r²SCAN gives In<sub>4</sub>Co<sub>4</sub>BiSb<sub>3</sub> (space group #215) (ε_[110] = +2%, uniaxial) a density of 8.815 g/cm³, a mean distance to the nearest neighbour of 2.652 Å, a shortest distance from Bi to its first shell of neighbours of 2.734 Å, a longest distance from Bi to its first shell of neighbours of 3.113 Å and a mean transverse strain of -0.628 %.
HSE predicts that LaPd2SbAs (space group Cmcm) has a density of states within about 0.2 eV of the Fermi level of 0.248 states/eV per atom.
r²SCAN predicts that Fe2Al3Ga (space group C2) (-1% biaxial strain in the (001) plane) has a lowest optical phonon at the zone centre (negative if imaginary) of 117.8 cm⁻¹.
GGA-PBEsol predicts that Cu2HfSe3 (space group P21/m) has a mean distance from the Se site to its first shell of neighbours of 2.454 Å.
r²SCAN gives MgGe<sub>2</sub> (space group #166) a volume of 20.7 Å³/atom.
Measurements on SrSiO3 (C2/c) find a = 12.305, b = 7.129, c = 10.861 Å (single crystal, single-crystal diffraction, on the paper's own axes). Measurements on unstrained SrSiO3 (monoclinic, C2/c) find a density of 3.65 g/cm³. r²SCAN predicts that pseudowollastonite-type SrSiO<sub>3</sub> (+3.6% biaxial strain parallel to (001)) has a lattice constant a of 12.79 Å, a lattice constant b of 7.410 Å, a lattice constant c of 10.66 Å, a density of 3.501 g/cm³, a mean distance to the nearest neighbour of 1.795 Å and a shortest distance from Si to its first shell of neighbours of 1.591 Å.
mBEEF gives LiAu<sub>2</sub>Sn (space group #225) a volume of 17.4 Å³/atom.
DFT-LDA gives Ti<sub>3</sub>S<sub>2</sub>Se<sub>4</sub> (space group #156) a density of states within about 0.2 eV of the Fermi level of 0.304 states/eV per atom.
LAK predicts that Ti<sub>2</sub>MoAl (space group #225) has a volume of 16.5 Å³/atom.
HSEsol gives Y<sub>3</sub>AlHf<sub>2</sub>N<sub>4</sub> (space group #8) a calculated band gap of 0.00 eV.
r2SCAN+D3(BJ) predicts that TiAs<sub>2</sub>O<sub>6</sub>Cl<sub>2</sub> (space group #147) has a mean electron mass of 2.62 m_e.
PBEsol on HSE06 bands + spin-orbit coupling predicts that Sc<sub>2</sub>GaAlN<sub>4</sub> (space group #10) (ε_[100] = +2%, uniaxial) has an electron mobility at 300 K (mean over directions) of 268.4 cm²/(V s), an electron mobility at 300 K (along the stress) of 287.1 cm²/(V s), an electron mobility at 300 K (across the stress, on average) of 259.1 cm²/(V s), a hole mobility at 300 K (mean over directions) of 129.6 cm²/(V s), a hole mobility at 300 K (along the stress) of 265.7 cm²/(V s) and a hole mobility at 300 K (across the stress, on average) of 61.59 cm²/(V s).
GGA-PBEsol predicts that V<sub>2</sub>MoIr (space group #225) has a density of states within about 0.2 eV of the Fermi level of 1.022 states/eV per atom, a shear modulus (Hill average) of 121.3 GPa, a Young's modulus (Hill average) of 317.4 GPa, an elastic constant C11 of 450.9 GPa, an elastic constant C12 of 188.3 GPa and an elastic constant C44 of 115.0 GPa.
r²SCAN predicts that SrCuTeF (space group P4/nmm) (-2.4% uniaxial strain along [100]) has a volume of 20.5 Å³/atom.
r²SCAN gives Sc<sub>2</sub>GeSe<sub>4</sub> (space group #12) (remark: doubtful) a mean electron mass of 0.80 m_e.
HSE predicts that W<sub>2</sub>Mo<sub>4</sub>Co<sub>3</sub>Ru (space group #38) has a calculated band gap of 0.00 eV.